| Formula | Symmetry | System | Method | Remark | Result | lab value |
|---|---|---|---|---|---|---|
| InNbO4 | P2/c | - | r²SCAN | - | lattice constant a 4.858 Å; lattice constant b 5.798 Å; lattice constant c 5.154 Å | a = 4.836, b = 5.771, c = 5.144 Å (powder X-ray diffraction, on the paper's own axes) |
| Pt$_{2}$Cu$_{5}$Ge | Pbam, orthorhombic | - | PET-OMat-S (machine-learned potential) | - | bulk modulus 160 GPa | - |
| KAsSeO$_{6}$ | P312, trigonal | (11$\bar{2}$0) surface plane, 7.3 Å slab | HSE12s | - | ionization potential 8.8 eV | - |
| GeSi$_{4}$C$_{4}$Sn | Cm, monoclinic | - | r²SCAN | - | density of states within about 0.4 eV of the Fermi level 0.096 states/eV per atom | - |
| Sc2IrPd3Si4 | C222 | Ag substituting for Pd (4-fold site), 1 in 9 | r²SCAN | - | density of states within about 0.4 eV of the Fermi level 0.420 states/eV per atom | - |
| Sr$_{2}$Au$_{3}$Ga$_{4}$Bi | P$\bar{4}$m2, tetragonal | neutral v$_{\mathrm{Ga}}$ (site 2 of 3), 30-site supercell, all Δμ = 0 relative to the elemental phases | PBEsol | doubtful: it relaxed to a cell whose proportions differ from the given one's by over 8% | formation energy 1.4 eV | - |
| Ca$_{3}$RhIn$_{3}$Ge$_{2}$ | P$\bar{6}$2m, hexagonal | - | HSE06 | doubtful: it includes the strain energy of another functional's geometry | formation energy -0.6 eV per atom | - |
| ScSbS | P4/nmm, tetragonal | - | PBEsol | - | volume 21 Å³ per atom | - |
| Ga$_{4}$P$_{2}$AsSb | P222$_{1}$, orthorhombic | N$_{\mathrm{P}}$ (site 1 of 2), 1/8 substitution | HISS | - | calculated gap between filled and empty levels 0.700 eV | - |
| niobium disulfide | R3m, rhombohedral | sheet, 1L nanosheet | rVV10 | - | formation energy -1.0 eV per atom | - |
| K$_{2}$NaCdF$_{6}$ | I4/m, tetragonal | neutral v$_{\mathrm{F}}$ (2-fold site), 30-atom host supercell | LDA | doubtful: the average over energy may be far from the value at the Fermi level itself, and can even change the other way | density of states within about 0.4 eV of the Fermi level 0.511 states/eV per atom | - |
| Ba$_{5}$Al$_{6}$ | P$\bar{6}$m2, hexagonal | - | v2-sregTM | - | density of states within about 0.4 eV of the Fermi level 0.682 states/eV per atom | - |